First-principles data

Q: What does DFT-PBEsol give for Mg3ZnSe4 [P-43m]?
A: The heat of formation is -1.07 eV/atom.

Task: estimate the r²SCAN+rVV10 result for S₂SeTeTi₂ [P3m1, trigonal].
Answer: DOS within ~0.2 eV of EF 0.379 states/eV per atom

Task: estimate the DFT-HSE06 result for cuprite (dicopper oxide) (remark: without LO-TO splitting).
Answer: highest-frequency Γ mode without LO–TO splitting 627 1/cm
Experimentally, it has a highest zone-centre phonon of 605 cm⁻¹ (cuprite, single crystal, infrared reflectance with Kramers-Kronig transformation).

Task: estimate the DFT-PBEsol result for alpha-copper gallium oxide (-0.8% strain applied along the [0001] axis).
Answer: wavenumber of the lowest-lying optical phonon at the Brillouin zone centre (negative if imaginary) 130.6 1/cm, average ε∞ 5.903, isotropically averaged refractive index n(λ → ∞) 2.429 and optical birefringence (extraordinary minus ordinary) -0.299

Q: What does DFT-r2SCAN give for CsRb3S2 [P-4m2]?
A: The wavenumber of the lowest-lying optical phonon at the Brillouin zone centre (negative if imaginary) is 44.62 1/cm.

Task: estimate the WC result for Bi2PS [R-3m].
Answer: computed electronic band gap 0.00 eV

Q: What does SOGGA give for B₂LuRh₃ [P6/mmm, hexagonal]?
A: The DOS within ~0.2 eV of EF is 0.372 states/eV per atom.

Q: What does DFT-r2SCAN give for rocksaline MgMoN₂?
A: The unit cell dimension a is 2.911 Å, the unit-cell parameter c is 10.52 Å, the ρ is 6.379 g/cc and the mean distance to the closest neighbouring atom is 2.127 Å.
In experiments on it, a = 2.924 Å (powder XRD).